rhombohedral Mg3ZnSi2O8 (space group R-3m, no. 166), (0001) plane strained biaxially by +2.4% by SevenNet-0 (machine-learned potential) => ΔE vs. the undeformed cell 12.12 meV/atom, mean in-plane stress (negative in compression) 7.981 GPa
cubic SnGe (space group F-43m, no. 216) by GFN1-xTB (tight binding) (remark: without LO-TO splitting) => highest optical phonon frequency at Γ 229 cm⁻¹
trigonal HfSeS (space group P-3m1, no. 164) by PET-OMat-S+D3(BJ) (machine-learned potential) => average volume per atom 23 Å3/atom
Ta5Ge3 (space group I4/mcm), +2.4% biaxial strain in the (001) plane by PBEsol => lattice strain Δd/d0 of the (001) planes -1.960 %
AuAsP2S7 (space group C2) by r2SCAN+rVV10 (remark: doubtful: it includes the strain energy of another functional's geometry) => heat of formation -0.2 eV per atom
cubic perovskite CsPbI3, pressure: 1 GPa by B3LYP => theoretical energy band gap 2.2 eV
GeSe, sheet by PBEsol (remark: without LO-TO splitting) => highest optical phonon frequency at Γ 236 cm⁻¹
tetragonal Al4P3As (space group P-4m2, no. 115) by GFN1-xTB (tight binding) => elastic constant C44 45.74 GPa, VRH Poisson's ratio 0.284, Vickers hardness HV from an empirical formula 5.310 GPa, longitudinal wave velocity of the polycrystalline aggregate 6.610 km s⁻¹, polycrystalline transverse sound velocity 3.630 km s⁻¹, Debye temperature (elastic) 433.6 K
orthorhombic SnHfO4 (space group Cmmm, no. 65), in the SnGeO4 lattice by HSE03 => theoretical energy band gap 4.5 eV
TiPO4 (space group Cmcm), -0.5% biaxial strain in the (010) plane by r2SCAN (remark: doubtful) => density of states within about 0.4 eV of the Fermi energy 0.205 states/eV per atom
orthorhombic HgMg3S2Se2 (space group Cmm2, no. 35) by AM05 => B0 52 GPa
hexagonal Sb (space group P6/mmm, no. 191), pressure: 1 GPa by PBEsol => density of states within about 0.4 eV of the Fermi energy 0.579 states/eV per atom
rhombohedral SrAl2HfO6 (space group R32, no. 155) by PBE => heat of formation -3.0 eV per atom
Sc2BiSbSe4Te2, sheet by r2SCAN (remark: doubtful) => ionisation energy 4.7 eV
monoclinic TiIr2NiSi4 (space group Pm, no. 6) by PET-OMat-S (machine-learned potential) (remark: without LO-TO splitting) => highest optical phonon frequency at Γ 429 cm⁻¹
SnGeBi4Te8, sheet, ε_biax = +2.4% in plane by PBEsol (remark: doubtful) => hole effective mass mh* harmonically averaged over directions 0.619 mₑ
TiWO5 (space group Amm2) by PBE => average volume per atom 13 Å3/atom
tetragonal BaCaTi2O6 (space group P4/mmm, no. 123), (001) plane strained biaxially by +0.5% by PET-MAD-S 1.6+D3(BJ) (machine-learned potential) => lowest zone-center optical phonon frequency (negative if imaginary) -147.6 cm⁻¹
GaAl (space group Pm-3m) by LAK => heat of formation 0.2 eV per atom
monoclinic TaSbO5 (space group Pm, no. 6) by MACE-MPA-0 (machine-learned potential) (remark: doubtful; without LO-TO splitting) => highest optical phonon frequency at Γ 854 cm⁻¹
tetragonal CsSn4As3 (space group P4/mmm, no. 123) by PET-MAD-S 1.6 (machine-learned potential) (remark: doubtful: it relaxed to a cell whose proportions differ from the given one's by over 8%) => elastic constant C11 29.42 GPa, elastic constant C12 34.05 GPa, elastic constant C13 16.78 GPa, elastic constant C33 34.69 GPa, elastic constant C44 4.88 GPa
monoclinic NaHSeO4 (space group P21/c, no. 14) by PBE => average volume per atom 14 Å3/atom; vs measured: volume = 13.01 Å³/atom (diffraction)
monoclinic TiCl4 (space group P2/c, no. 13) by PBE+D3(BJ) (remark: without LO-TO splitting) => highest optical phonon frequency at Γ 442 cm⁻¹
fcc Co by LDA => density of states within about 0.2 eV of the Fermi energy 1.099 states/eV per atom, average electron speed at the Fermi level 3.921 10⁵ m/s, spin polarisation of the electronic states near the Fermi level -73.48 %, maximum local spin moment 1.631 μ_B; vs measured: Co (cubic close-packed (fcc), nanocrystalline, Fm-3m): ordered moment = 1.8 μB (film, 21.6 nm, for Co, 300 K, SQUID magnetometry)
Al4TeSe2S, sheet, εyy = +4%, other strain components zero, y in-plane and ⊥ shortest lattice vector by PBEsol (remark: without LO-TO splitting) => highest optical phonon frequency at Γ 447 cm⁻¹
tetragonal MgZnO2 (space group P-4m2, no. 115), (001) plane strained biaxially by +1.2% by optB88-vdW => average volume per atom 12 Å3/atom
tetragonal NaLaPb2O6 (space group I-42m, no. 121) by HSE06@PBE => theoretical energy band gap 0.6 eV
stishovite (SiO2) (space group P42/mnm) by AM05 => theoretical energy band gap 5.4 eV; vs measured: optical gap = 8.75 eV (single crystal, 290 K, optical absorption threshold)
hexagonal ZnTe (space group P6422, no. 181) by PBE => cell parameter a 4.346 Å, c lattice constant 9.767 Å, calculated density 6.016 g/cc, average nearest-neighbor distance 2.715 Å; vs measured: ZnTe (zincblende, F-43m): density = 5.65 g/cm³ (300 K)
monoclinic InGa2AlSb4 (space group Cm, no. 8), pressure: 4.5 GPa by PBEsol => theoretical energy band gap 0.2 eV
double perovskite Cs2AgAsCl6, [001] axis strained uniaxially by +1.2% by PBE => calculated density 3.713 g/cc, average nearest-neighbor distance 2.791 Å, minimum distance from Cs to its nearest neighbors 3.722 Å, distance from cesium to the furthest atom in its first coordination sphere 3.751 Å, mean strain normal to the load axis -0.405 %
trigonal Sn2Pt3S2Se8 (space group P-3m1, no. 164) by PBE+D3(BJ) => heat of formation -0.4 eV per atom